1. chalcopyrite copper gallium selenide: DFT (PBE) (remark: doubtful: the gap is so narrow that the bands may be crossed or inverted) computed Eg (direct) 0.036 eV; vs lab value: band gap 1.67 eV (chalcopyrite)
2. PbZnTe2 in P3m1, on the lattice of PbCdTe2: HSE06 hybrid DFT computed Eg (direct) 1.886 eV
3. KLaHf2O6 in #38, input geometry with Cm symmetry: HSE06@PBE computed Eg (direct) 5.878 eV
4. NaAsF6 in Fm-3m: GLLB-SC computed Eg (direct) 9.140 eV
5. Sc2Ge2Te5 in #164, P = 2 GPa: DFT-LDA computed Eg (direct) 0.430 eV
6. Ti3GeO8 in #156: PBE0 computed Eg (direct) 5.843 eV
7. Rb2HfCl6 (rubidium hafnium chloride) in #225, lattice fixed to that of Cs2HfCl6: HSE06@PBE computed Eg (direct) 5.814 eV
8. anatase (titania), uniaxial [001] strain of -2.4%: rev-vdW-DF2 computed Eg (direct) 2.341 eV; vs lab value: unstrained TiO2 (anatase, I41/amd): smallest direct gap 3.5 eV
9. MgO in Fm-3m, -0.75% uniaxial strain along [110]: HSE06 hybrid DFT computed Eg (direct) 6.230 eV; vs lab value: unstrained MgO (Fm-3m): band gap 7.8 eV
10. CdSbS2Br in #12, under uniaxial strain of +3% in the [100] direction, other dimensions fixed: HSE06@PBE computed Eg (direct) 2.287 eV
11. PbO (lead monoxide) in #31, (010) in-plane biaxial strain of -0.75%: HSE06@PBE computed Eg (direct) 2.639 eV; vs lab value: unstrained PbO (P4/nmm): smallest direct gap 2.84 eV (300 K, optical absorption)
12. Li2SnPbI6 in #123: DFT (PBEsol) computed Eg (direct) 0.479 eV